According to DFT (PBEsol), rhombohedral NaMoO2 (space group R-3m) has a lattice constant a of 2.822 angstrom, a c of 17.71 angstrom, a ρ of 6.155 g/cm3, a mean NN distance of 2.159 angstrom, a shortest O–X distance (X in the first shell) of 2.118 angstrom and a d_max from O to its first coordination shell of 2.282 angstrom. Experimentally, NaMoO2 (R-3m) has a = 2.92, c = 17.12 Å (α-NaFeO2 type).
According to rev-vdW-DF2, rhombohedral PI3 (space group R-3) (2 GPa) has an electron effective mass m* of 0.34 mₑ.
According to SevenNet-l3i5 (machine-learned potential), monoclinic BaPI (space group Cc) (-1.2% (100) biaxial strain) has an elastic strain energy of 0.875 meV atom⁻¹ and an average in-plane stress (tensile positive) of -0.318 GPa.
At the B3PW91 level, AlN (space group P-6m2) shows a calculated E_gap of 3.27 eV. In experiments on AlN (adamantine, P63mc), the band gap is 6.2 eV (300 K).
At the rev-vdW-DF2 level, orthorhombic SnCdO2 (space group Cmc2_1) (1 GPa) shows a cell volume per atom of 15.1 Å^3/atom.
At the DFT (PBEsol) level, tetragonal SrZnPF (space group P4/nmm) shows a softest optical mode frequency at q = 0 (negative if unstable) of 78.01 1/cm.
At the r2SCAN meta-GGA level, a sheet of GeBi2Te4 (in-plane strain: +1%, biaxial) shows an ionization potential (IP) of 5.44 eV.
According to GLLB-SC, monoclinic PbGeO2 (space group Cm) (2 GPa) (remark: doubtful) has a directionally averaged hole effective mass (harmonic mean) of 2.450 mₑ.
At the rev-vdW-DF2 level, 2H-WS2 (space group P6_3/mmc) (0.5 GPa) shows an enthalpy relative to the R3m phase of -0.69 meV atom⁻¹.
According to r2SCAN meta-GGA, cubic CaHfO3 (3 GPa) (remark: doubtful) has a directionally averaged hole effective mass (harmonic mean) of 1.253 mₑ.
At the DFT (PBEsol) level, hexagonal LaRu3Si2 (space group P6/mmm) (+1.2% (0001) biaxial strain) shows an average DOS within approximately ±0.2 eV of the Fermi level of 0.860 states/eV per atom, an elastic strain energy of 2.460 meV atom⁻¹ and an average in-plane stress (tensile positive) of 1.486 GPa.
At the DFT (PBEsol) level, a sheet of WSeTe (-0.5% uniaxial strain along a shortest lattice vector) shows a lattice constant a of 3.363 angstrom, a lattice constant b of 5.834 angstrom, a mean NN distance of 2.585 angstrom, a thickness between the outermost atoms of 3.774 angstrom, a shortest W–X distance (X in the first shell) of 2.523 angstrom and a d_max from W to its first coordination shell of 2.710 angstrom.
According to DFT (PBEsol), rhombohedral Ca6MgTl (space group R-3m) (+3% (0001) biaxial strain) has an average DOS within approximately ±0.2 eV of the Fermi level of 0.870 states/eV per atom, an elastic strain energy of 9.249 meV atom⁻¹ and an average in-plane stress (tensile positive) of 1.516 GPa.
According to PET-MAD-S 1.6 (machine-learned potential), TaNb2ZrN4 (space group R3m) has a formation energy of -1.32 eV atom⁻¹.
At the DFT-LDA level, trigonal WMoC (space group P3m1) shows an average DOS within approximately ±0.2 eV of the Fermi level of 0.464 states/eV per atom and a mean magnitude of the group velocity on the Fermi surface of 6.583 10⁵ m/s.
According to PBE+D3(BJ), triclinic AgAsCl4 (space group P-1) has a formation energy of -0.44 eV atom⁻¹.
According to HSE06 hybrid DFT, a sheet of Hf2SSe3 has a calculated E_gap of 1.14 eV.
At the DFT (PBE) level, rhombohedral Ba2HgB2O6 (space group R-3m) (2.5 GPa) shows a lattice constant a of 5.488 angstrom, a c of 17.94 angstrom, a ρ of 6.311 g/cm3, a mean NN distance of 1.737 angstrom, a shortest Ba–X distance (X in the first shell) of 2.794 angstrom and a d_max from Ba to its first coordination shell of 3.211 angstrom.
At the PET-OMAD-S+D3(BJ) (machine-learned potential) level, In3GaSe4 (space group P3m1) (-2% biaxial strain in the (0001) plane) shows an elastic strain energy of 6.195 meV atom⁻¹ and an average in-plane stress (tensile positive) of -1.942 GPa.
According to DFT-LDA, orthorhombic AlGa2P2As (space group Imm2) has a cell volume per atom of 20.7 Å^3/atom.
According to LAK, wurtzite InSb (space group P6_3mc) has a cell volume per atom of 37.7 Å^3/atom. Experiment gives InSb (F-43m) a volume of 34.12 Å³/atom (diffraction).
At the MACE-MPA-0 (machine-learned potential) level, trigonal PdNiGe (space group P3m1) shows an elastic constant C44 of 24.47 GPa.
According to DFT (PBE), tetragonal RuPdGe (space group P4/nmm) (+1.5% (001) biaxial strain) has a relative change in the (001) interplanar spacing of -1.972 %.
At the PBEsol+SOC level, tetragonal ordered PtGe0.5Si0.5 (space group P4/mmm) shows an average DOS within approximately ±0.2 eV of the Fermi level of 0.520 states/eV per atom and a mean magnitude of the group velocity on the Fermi surface of 5.991 10⁵ m/s.
According to DFT-LDA, FeCo2NiB2 (space group Cm) (remark: doubtful: it includes the strain energy of another functional's geometry) has a formation energy of -0.32 eV atom⁻¹.
According to PET-OMat-S (machine-learned potential), trigonal Fe2Pt (space group P-3m1) has a formation energy of -0.02 eV atom⁻¹.
According to DFT (PBEsol), orthorhombic BaPbZr2O6 (space group Pmm2) (+1.6% strain applied along the [001] axis) (remark: doubtful) has a directionally averaged hole effective mass (harmonic mean) of 1.800 mₑ.
According to HSE06 hybrid DFT, tetragonal ordered CdSe0.8Te0.2 (space group I-4m2) (keeping the Hg5Se4Te lattice) has a calculated E_gap of 1.26 eV. When CdSe0.8Te0.2 (alloy, P63mc) is measured, the band gap is 1.56 eV (film, optical absorption).
At the MACE-MPA-0 (machine-learned potential) level, tetragonal CoFe2Ni (space group P4/mmm) shows a shear modulus (VRH average) of 57.32 GPa, a Hill Young's modulus E_H of 153.2 GPa, an elastic constant C11 of 190.5 GPa, an elastic constant C12 of 116.3 GPa, an elastic constant C13 of 153.3 GPa and an elastic constant C33 of 199.6 GPa.
According to r²SCAN+D4, trigonal NaInBr4 (space group P3m1) (-1.5% strain applied along the [11-20] axis) has a cell volume per atom of 27.5 Å^3/atom. When unstrained NaInBr4 (P212121) is measured, the volume is 32.80 Å³/atom (diffraction).
At the DFT (PBE) level, tetragonal WNbAl6 (space group P4/mmm) shows an average DOS within approximately ±0.2 eV of the Fermi level of 0.401 states/eV per atom.
At the DFT (PBEsol) level, monoclinic Sr4RuIrO8 (space group C2/m) shows a formation energy of -2.13 eV atom⁻¹.